LDA predicts that GeSiO4 in Cmmm (+1% uniaxial strain along [100]) has an energy relative to the unstrained cell of 1.234 meV/atom and a uniaxial stress, positive in tension of 5.078 GPa.

mBJ predicts that InGa2AlO6 in Cm (remark: doubtful) has a hole mass (harmonic mean over directions) of 4.707 m_e.

GGA-PBEsol predicts that PtNi3Ge2Si2 in Amm2 (remark: doubtful: it includes the strain energy of another functional's geometry) has a formation energy of -0.40 eV/atom.

r²SCAN predicts that Ba2CaTi3O9 in P-3m1 (on the lattice of Ba2SrTi3O9) has a mean distance to the nearest neighbour of 2.142 Å and a mean distance from the Ca site to its 12 nearest neighbours of 2.783 Å.

GGA-PBE predicts that Co2Pd4Ge2Si in Pm (on the lattice of Pt2Pd4Ge2Si) has a mean distance to the nearest neighbour of 2.441 Å and a mean distance from the Co site to its first shell of neighbours of 2.794 Å.

PBE+rVV10L gives hexagonal close-packed Pt a theoretical band gap of 0.00 eV. Measurements on Pt (Fm-3m) find a band gap of 0 eV (a metal, no gap).

LDA (VWN) predicts that VW2Si6 in C2/m has a density of states within about 0.2 eV of the Fermi level of 0.310 states/eV per atom.

SevenNet-l3i5 (machine-learned potential) gives Zr3Ge3N8 in C2 (+1% biaxial strain in the (100) plane) a volume of 13.1 Å³/atom.

vdW-DF-cx predicts that K2ClBr in R-3m (+3% uniaxial strain along [11-20]) has an energy relative to the unstrained cell of 1.524 meV/atom and a uniaxial stress, positive in tension of 0.486 GPa.

MACE-MPA-0 (machine-learned potential) predicts that ScTaAg2Ga2 in Pmc21 (remark: without LO-TO splitting) has a highest zone-center phonon frequency of 222 cm-1.

GGA-PBE gives Ta2O5 in Cm a lattice constant a of 12.75 Å, a lattice constant b of 7.068 Å, a lattice constant c of 7.209 Å, a density of 7.963 g/cm³, a mean distance to the nearest neighbour of 1.951 Å and a β of the conventional cell of 121.7 °. Measurements on Ta2O5 (phase not stated) find a density of 8.02 g/cm³.

GGA-PBE gives ScGa3Al2N6 in Cm a density of 4.584 g/cm³, a mean distance to the nearest neighbour of 1.939 Å, a lattice constant a of 11.80 Å, a lattice constant b of 3.235 Å, a lattice constant c of 7.681 Å and a β of the conventional cell of 104.3 °.

PET-OMAD-S (machine-learned potential) gives δ-NbN (at 4 GPa) (remark: without LO-TO splitting) a highest zone-center phonon frequency of 450 cm-1.

GGA-PBE predicts that HfSiGeO6 in P2 has a mean electron effective mass of 0.66 m_e.

r2SCAN+rVV10 predicts that MoReS4 in P-6m2 (at 2 GPa) has a density of states within about 0.2 eV of the Fermi level of 0.501 states/eV per atom.

r²SCAN gives Al5P4As in Cm a volume of 20.9 Å³/atom.

WC predicts that RuNiSi4 in R-3m (remark: doubtful: it includes the strain energy of another functional's geometry) has a formation energy of -0.36 eV/atom.

HSE06@PBE gives InGaN2 in P3m1 (+3% biaxial strain in the (0001) plane) a theoretical band gap of 1.21 eV. Measurements on In0.5Ga0.5N (alloy, wurtzite, P63mc) find a band gap of 1.75 eV (film, 295 K, optical absorption).

PET-OMat-S (machine-learned potential) predicts that PbHfNSb in P3m1 (remark: without LO-TO splitting) has a highest zone-center phonon frequency of 602 cm-1.

PBE+U predicts that Na2FeCr3O8 in C2/m has a net magnetic moment of 0.86 μB/atom.

LDA gives Co3InN in Pm-3m (spins ferromagnetic) (remark: doubtful: it includes the strain energy of another functional's geometry) a formation energy of -0.25 eV/atom.

revPBE gives β-NaS (+0.5% uniaxial strain along [0001]) a theoretical band gap of 1.31 eV.

GGA-PBE predicts that GeSb2SeTe3 in Imm2 has a lattice constant a of 5.961 Å, a lattice constant b of 6.094 Å, a lattice constant c of 12.41 Å, a density of 5.731 g/cm³ and a mean distance to the nearest neighbour of 2.793 Å.

rev-vdW-DF2 predicts that PbS in Cmcm has a formation energy of -0.63 eV/atom. When PbS (Fm-3m) is measured, the formation enthalpy is -100.4 kJ/mol (298 K).